DFT results

r²SCAN gives tetragonal ordered Hf0.5Ti0.5O2 (P-421m, No. 113) a volume of 11.4 Å³ per atom.

r²SCAN gives orthorhombic intermetallic Fe14CoCd (Cmmm, No. 65) a volume of 12.2 Å³ per atom.

r²SCAN gives TiCo5 (F-43m) (remark: doubtful) a volume of 11.8 Å³ per atom.

r²SCAN predicts that cubic scandium mononitride (-0.5% biaxial strain in the (001) plane) has a volume of 11.4 Å³ per atom. When unstrained ScN (Fm-3m) is measured, the volume is 10.94 Å³/atom (diffraction).